Calculated properties

Calculations on an aluminum atom occupying a tin lattice site (site 1 of 2) in a sheet of CdSn3O4 (with 16.7% aluminum) with PBEsol (remark: doubtful) yield an electron work function of 4.40 eV. Calculations on the trigonal SrCdSnH2 (11-20) surface (P3m1) (thickness t = 7.1 Å) with RPBE yield a γ_surf of 0.38 J/m^2. Calculations on a (110) film of CoSi (~10 Å thick, outermost Co replaced by Pd) with PBE yield an electron work function of 4.94 eV. Calculations on W2Se3S (Cm) with r2SCAN+D3(BJ) (remark: doubtful: it includes the strain energy of another functional's geometry) yield a formation enthalpy of -0.71 eV/atom. With PET-OMat-S (machine-learned potential), we obtain for SnPN3 (Amm2) a mean atomic volume of 14.1 Å³/atom. Calculations on the (11-20) surface of HgZnSSe (R3m) (4.1 Å film) with r2SCAN (remark: doubtful: it includes the strain energy of another functional's geometry) yield a γ_surf of 0.25 J/m^2. Calculations on the (110) surface of FeCo2Pt3 (P4/mmm) (5.6 Å film) with PBEsol yield an electron work function of 5.19 eV. With PBE, we obtain for monoclinic Si6GeCSn4 (C2) a mean atomic volume of 23.3 Å³/atom. Calculations on the (10-10) surface of CoAl (R-3m) (4.7 Å film) with PBEsol yield a magnetic moment per atom of 0.43 μB/atom. With LDA, we obtain for orthorhombic SiMoN2H4 (Amm2) (remark: doubtful: it includes the strain energy of another functional's geometry) a formation enthalpy of -0.08 eV/atom. With LDA+SOC, we obtain for the (11-20) surface of Ga2PAs (P3m1) (3.9 Å film) a VBM depth below vacuum of 5.81 eV. With PBE, we obtain for tetragonal ordered Sr0.375Ca0.625 (I4/mmm) a density of states N(E) averaged over approximately EF ± 0.4 eV of 1.248 states/eV per atom, a mixing enthalpy (reference states: Sr and Ca, both in space group Fm-3m) of 18.13 meV/atom and a largest normal-mode wavenumber at the simulation cell's Brillouin-zone center of 157.9 1/cm. With r2SCAN, we obtain for the orthorhombic Sr2PdO3 (010) surface (Immm) (thickness t = 7.9 Å) an electron affinity of 3.02 eV. Calculations on the (11-20) surface of RuCuAl4 (R-3m) (4.1 Å film) with revPBE yield a density of states N(E) averaged over approximately EF ± 0.2 eV of 0.752 states/eV per atom. Calculations on orthorhombic SnSi2Ge3 (Imm2) with PET-OMat-S+D3(BJ) (machine-learned potential) yield a mean atomic volume of 23.5 Å³/atom. With PBE, we obtain for the (101) surface of beta-Cu2HgI4 (I-42m) (11.1 Å film) a VBM depth below vacuum of 5.28 eV. Calculations on tetragonal LiAg (P4/mmm) with PBE+D3(BJ) yield a mean atomic volume of 14.7 Å³/atom. In the lab, LiAg (Pm-3m) shows a volume of 15.90 Å³/atom (diffraction). Calculations on the trigonal Au5CuSn6 (10-10) surface (P-3m1) (thickness t = 11.4 Å) with MACE-MPA-0 (machine-learned potential) yield a γ_surf of 0.50 J/m^2. Calculations on a sheet of rhombohedral Sb2Te3 (R-3m) (2 layers thick) with PBE+D3(BJ) yield a VBM depth below vacuum of 4.64 eV. With PBEsol, we obtain for a neutral interstitial oxygen atom in rhombohedral ordered Sn0.25Si0.25Ge0.5 (R3m) (32-atom host supercell) a density of states N(E) averaged over approximately EF ± 0.4 eV of 0.083 states/eV per atom. Calculations on the orthorhombic W2MoSi6 (001) surface (C222) (thickness t = 6.6 Å) with PET-OMAD-S+D3(BJ) (machine-learned potential) yield a γ_surf of 2.94 J/m^2. Calculations on the rhombohedral PbSnTe3 (11-20) surface (R3m) (thickness t = 4.3 Å) with optB88-vdW yield a VBM depth below vacuum of 5.04 eV. Calculations on Li3PSeS3 (Cm) with HSE06 yield a theoretical widest band gap in the vicinity of the Fermi level of 3.685 eV and a theoretical energy of the lowest unoccupied state relative to the highest occupied state of 3.685 eV. With PBEsol, we obtain for C substituting for N (site 4 of 8) in GeSi2N4 (Pm) (12.5% C) an a of 7.866 Å, a b-axis lattice constant of 3.005 Å, a c lattice constant of 7.776 Å, an average distance from the dopant site to its 3 nearest neighbors of 1.821 Å and a lattice volume change on a per-atom basis of 2.714 %.